Calculated properties

## cubic Co3NiAl4 (No. 229)
PBEsol results
net spin moment: 0.09 Bohr magnetons per atom

## tetragonal CuAl3 (No. 139)
PET-OMAD-S (machine-learned potential) results
K0: 89 GPa

## cubic C (No. 227), at a pressure of 5 GPa
MEAM (force field) results
cell volume per atom: 5.6 Å³/atom
lab value: C (Fd-3m) at ambient pressure: volume 5.67 Å³/atom (293 K, diffraction)

## Nb2CS MAX phase
PET-OMat-S (machine-learned potential) results
formation energy: -0.82 eV/atom

## trigonal CuAl (No. 156)
PBEsol results
cell volume per atom: 13.5 Å³/atom
lab value: CuAl (C2/m): volume 14.03 Å³/atom (diffraction)

## trigonal ordered Mg0.5Zn0.5O (No. 156), +4.5% strain along the [0001] axis, no transverse cell relaxation
PBEsol results
calculated minimum vertical band gap: 1.539 eV
lab value: Mg0.5Zn0.5O (alloy, P63mc): band gap 4.5 eV (film)

## rock-salt LaSe (No. 225)
LDA results
electronic DOS in a window of about ±0.4 eV centered on the Fermi energy: 0.568 states/eV per atom

## tetragonal Ga2AlBN4 (No. 111), biaxially strained by +2.25% in the (001) plane
PBEsol results
K0: 206 GPa